First-principles data

* TiCrN2 (P4/mmm): DFT (PBEsol) volume per atom 9 A^3/atom
* GeNi3PtSi (P3m1): PET-OMat-S (machine-learned potential) formation enthalpy -0.4 eV/atom
* CoCu (C2/m): DFT (PBE) maximum local spin moment 1.596 μ_B
* Bi4CdGaSr2 (I-4m2): PET-OMAD-S (machine-learned potential) elastic constant C44 17.15 GPa
* CdZn (P-6m2): DFT (LDA) formation enthalpy 0.1 eV/atom
* calcite-type ScBO3 (R-3c): PET-OMat-S (machine-learned potential) elastic constant C44 68.64 GPa, ν (Hill average) 0.288, longitudinal sound velocity vl (polycrystalline) 8.830 km s⁻¹, isotropic aggregate VS 4.819 km s⁻¹, θD^el 735.9 K
* HfS8Ti2Zr (P422): DFT (PBEsol) volume per atom 19 A^3/atom
* Ca2AlTaO6 (P4/mmm): DFT (PBE) volume per atom 12 A^3/atom
* TaMo5N6 (C2/m), at 6 GPa: PET-OMat-S (machine-learned potential) volume per atom 10 A^3/atom
* P2TaV (C2), +0.5% equibiaxial strain in (001): DFT (PBEsol) volume per atom 14 A^3/atom
* wurtzite GaP (P63mc): GFN1-xTB (tight binding) volume per atom 23 A^3/atom; vs lab value: GaP (F-43m): volume 20.24 Å³/atom (diffraction)
* tetragonal PbTiO3 (P4mm), +2% biaxial strain in the (110) plane: PET-MAD-S 1.6 (machine-learned potential) total energy per atom referenced to zero strain 5.614 meV atom⁻¹, average in-plane stress (σxx + σyy)/2 (tensile > 0) 3.319 GPa
* AlB3N4 (Amm2), pressure: 1.5 GPa: GFN1-xTB (tight binding) (remark: doubtful: it relaxed to a cell whose proportions differ from the given one's by over 8%) directional harmonic mean hole mass ⟨1/mh*⟩⁻¹ 1.408 m_0
* elemental silicon (C2/m), +0.8% equibiaxial strain in (001): DFT (PBEsol) distance from Si to its farthest first-shell neighbor 2.418 Å, strain along the (001) plane normal -0.523 %
* BaCdAsF (P4/nmm), +2% uniaxial strain along [001]: DFT (r2SCAN) volume per atom 24 A^3/atom
* Hf2O8SnZr (Cmmm), pressure: 3 GPa: DFT (PBE) directional harmonic mean hole mass ⟨1/mh*⟩⁻¹ 1.890 m_0
* palladium monoselenide (P4_2/m), -1% uniaxial strain parallel to [100]: MACE-MPA-0 (machine-learned potential) total energy per atom referenced to zero strain 0.371 meV atom⁻¹, σ_uniaxial (tensile > 0) -0.569 GPa
* zincblende cadmium(II) selenide: DFT (r2SCAN) ν (Hill average) 0.367, longitudinal sound velocity vl (polycrystalline) 3.625 km s⁻¹, isotropic aggregate VS 1.659 km s⁻¹, θD^el 181.2 K; vs lab value: CdSe (P63mc): Poisson's ratio 0.37, longitudinal speed of sound 3.63 km/s, transverse speed of sound 1.622 km/s (polycrystal, 295 K, ultrasonic pulse-echo), Debye temperature 182 K
* HfZrO4 (P-4m2), +1.5% biaxial strain in the (001) plane: DFT (PBEsol) strain along the (001) plane normal -0.573 %
* Hf2O8TiZr (Cmmm): DFT (PBEsol) static relative permittivity 54
* ordered Mg0.75Zn0.25O (R-3m): DFT (PBEsol) volume per atom 10 A^3/atom
* h-boron nitride: DFT (PBE) (remark: doubtful) directional harmonic mean hole mass ⟨1/mh*⟩⁻¹ 0.977 m_0
* strontium gallium tantalate (Fm-3m), +3% equibiaxial strain in (110): PET-OMat-S (machine-learned potential) lowest optical-branch frequency at the BZ center (negative for an imaginary mode) -104.2 1/cm
* ordered Sn0.75Ge0.25O2 (Cmmm): DFT (PBE) volume per atom 12 A^3/atom
* copper(I) gallium oxide (P4mm): PBE+D3(BJ) (remark: doubtful) cell parameter along the c axis 3.183 Å
* Al2NP (P3m1), -1% equibiaxial strain in (11-20): DFT (PBE) lowest optical-branch frequency at the BZ center (negative for an imaginary mode) 144.6 1/cm
* GeN4Si2 (Cc), (001) plane strained biaxially by -2.25%, remaining dimensions unchanged: DFT (PBEsol) calculated energy band gap 3.6 eV
* monoclinic InGaO3 (C2/m), -1.5% uniaxial strain along [010], other dimensions held: PET-OMAD-S (machine-learned potential) total energy per atom referenced to zero strain 2.499 meV atom⁻¹, σ_uniaxial (tensile > 0) -4.358 GPa
* N4PbSi2 (I-42d): DFT (PBE) volume per atom 12 A^3/atom
* CoMoO6Sr2 (Fm-3m): DFT (PBEsol) (remark: doubtful) degree of spin polarisation around EF -84.74 %
* ordered InSe0.5S0.5 (P-6m2): PBE+D3(BJ) me* 0.09 m_0
* Cs2NiO2 (I4/mmm): DFT (PBEsol) density 4.665 g/cc, average nearest-neighbor distance ⟨dNN⟩ 2.219 Å, a-axis length 4.353 Å, cell parameter along the c axis 13.39 Å, avg. NN distance at the Cs site (5 neighbors) 3.080 Å; vs lab value: a = 4.407, c = 13.561 Å (298 K, powder X-ray diffraction)